PBEsol predicts that AgInAsCl (P3m1) (+2% biaxial strain in the (0001) plane) (remark: without LO-TO splitting) has a highest-frequency Γ mode without LO–TO splitting of 224 cm^-1. MACE-MPA-0 (machine-learned potential) predicts that Hg2 La1 (No. 191) (remark: without LO-TO splitting) has a highest-frequency Γ mode without LO–TO splitting of 109 cm^-1. PBE gives Cd7 Sb1 (No. 123) (remark: without LO-TO splitting) a highest-frequency Γ mode without LO–TO splitting of 108 cm^-1. PET-MAD-S 1.6 (machine-learned potential) gives Hg1 Te2 Zn1 (No. 160) (+2.4% biaxial strain in the (0001) plane) (remark: without LO-TO splitting) a highest-frequency Γ mode without LO–TO splitting of 172 cm^-1. SevenNet-l3i5 (machine-learned potential) gives Bi1 Na1 O2 (No. 99) (remark: doubtful: it relaxed to a cell whose proportions differ from the given one's by over 8%; without LO-TO splitting) a highest-frequency Γ mode without LO–TO splitting of 380 cm^-1. r²SCAN gives Pd1 Pt1 Si1 (No. 216) (remark: without LO-TO splitting) a highest-frequency Γ mode without LO–TO splitting of 323 cm^-1. r²SCAN gives Ge3 Si5 (No. 38) (-2.4% uniaxial strain along [010], other dimensions held) (remark: without LO-TO splitting) a highest-frequency Γ mode without LO–TO splitting of 495 cm^-1. SCAN gives Al3 Ga1 N4 (No. 221) (remark: doubtful; without LO-TO splitting) a highest-frequency Γ mode without LO–TO splitting of 745 cm^-1. SevenNet-l3i5 (machine-learned potential) gives YAlO3 (yttrium orthoaluminate) (No. 146) (remark: without LO-TO splitting) a highest-frequency Γ mode without LO–TO splitting of 641 cm^-1. PBEsol predicts that LuTaO4 (lutetium tantalate) (No. 115) (remark: without LO-TO splitting) has a highest-frequency Γ mode without LO–TO splitting of 672 cm^-1. PBE+D3(BJ) predicts that SnO (tin monoxide) (No. 31) (+1% uniaxial strain along [001], other dimensions held) (remark: without LO-TO splitting) has a highest-frequency Γ mode without LO–TO splitting of 467 cm^-1. PET-OMat-S (machine-learned potential) predicts that ZrCoP (F-43m) (remark: without LO-TO splitting) has a highest-frequency Γ mode without LO–TO splitting of 297 cm^-1. MACE-MPA-0 (machine-learned potential) gives L10 NiFe (+3% uniaxial strain along [001]) (remark: without LO-TO splitting) a highest-frequency Γ mode without LO–TO splitting of 245 cm^-1. r²SCAN gives Ag1 Cs5 Te3 (No. 189) (remark: without LO-TO splitting) a highest-frequency Γ mode without LO–TO splitting of 121 cm^-1. PET-OMAD-S (machine-learned potential) gives ZnO (zinc oxide) (No. 186) (remark: without LO-TO splitting) a highest-frequency Γ mode without LO–TO splitting of 536 cm^-1. MACE-MPA-0 (machine-learned potential) gives K1 O6 Rb1 Ta2 (No. 38) (remark: without LO-TO splitting) a highest-frequency Γ mode without LO–TO splitting of 836 cm^-1. PBEsol predicts that Ge2 Hf1 O6 Ti1 (No. 38) (remark: without LO-TO splitting) has a highest-frequency Γ mode without LO–TO splitting of 758 cm^-1. EAM (force field) gives PtNiCu2 (C2/m) (at 3 GPa) (remark: without LO-TO splitting) a highest-frequency Γ mode without LO–TO splitting of 294 cm^-1. MACE-MPA-0 (machine-learned potential) gives Cd2 Co3 Mg1 O6 (No. 156) (remark: without LO-TO splitting) a highest-frequency Γ mode without LO–TO splitting of 541 cm^-1. SevenNet-0 (machine-learned potential) predicts that Sc4AgPb (P-6m2) (remark: without LO-TO splitting) has a highest-frequency Γ mode without LO–TO splitting of 217 cm^-1. LDA predicts that As1 B1 P1 Tl1 (No. 160) (remark: without LO-TO splitting) has a highest-frequency Γ mode without LO–TO splitting of 724 cm^-1. PET-OMat-S (machine-learned potential) gives Cd1 Te2 Zn1 (No. 160) (remark: without LO-TO splitting) a highest-frequency Γ mode without LO–TO splitting of 164 cm^-1. rVV10 gives RuAl2 (P-3m1) (remark: doubtful: differences from other cells or methods may come from unequal k-meshes, smearings or other settings; without LO-TO splitting) a highest-frequency Γ mode without LO–TO splitting of 343 cm^-1. non-SCC DFTB+LJ (tight binding) gives a freestanding sheet of MoS2 (molybdenum disulfide) (remark: without LO-TO splitting) a highest-frequency Γ mode without LO–TO splitting of 727 cm^-1. PET-MAD-S 1.6 (machine-learned potential) predicts that Ti2MoCN2 (P3m1) (remark: without LO-TO splitting) has a highest-frequency Γ mode without LO–TO splitting of 628 cm^-1. PET-OMat-S (machine-learned potential) gives Al2 Ga1 N4 Y1 (No. 156) (remark: without LO-TO splitting) a highest-frequency Γ mode without LO–TO splitting of 757 cm^-1. MACE-MPA-0 (machine-learned potential) predicts that Ag1 Au1 Mg2 (No. 123) (remark: without LO-TO splitting) has a highest-frequency Γ mode without LO–TO splitting of 234 cm^-1. Stillinger-Weber (force field) gives Hg1 S2 Zn1 (No. 156) (at 3 GPa) (remark: without LO-TO splitting) a highest-frequency Γ mode without LO–TO splitting of 467 cm^-1. rVV10 gives Ge1 S2 Sb2 Te2 (No. 160) (+3% biaxial strain in the (0001) plane) (remark: without LO-TO splitting) a highest-frequency Γ mode without LO–TO splitting of 208 cm^-1. Measurements on unstrained BN (zinc blende, F-43m) find a highest zone-centre phonon of 1055 cm⁻¹ (UV Raman). PBE+D4 predicts that BN (F-43m) (+3% uniaxial strain along [111]) (remark: without LO-TO splitting) has a highest-frequency Γ mode without LO–TO splitting of 1045 cm^-1. PBE predicts that a freestanding sheet of Hf1 Se1 Te1 (remark: without LO-TO splitting) has a highest-frequency Γ mode without LO–TO splitting of 203 cm^-1. PBEsol gives C1 Hf8 Mo4 N3 (No. 164) (remark: without LO-TO splitting) a highest-frequency Γ mode without LO–TO splitting of 563 cm^-1.